Computed values

* cubic barium metatitanate in Pm-3m, +1% strain along [110], no Poisson relaxation: PBEsol (remark: without LO-TO splitting) ω_max(Γ) 464 cm-1 [measured: unstrained BaTiO3 (tetragonal perovskite, P4mm): highest zone-centre phonon = 520 cm⁻¹ (powder, 300 K, Raman spectroscopy)]
* PtLiSi in F-43m, (001) plane strained biaxially by +1%: AM05 (remark: without LO-TO splitting) ω_max(Γ) 437 cm-1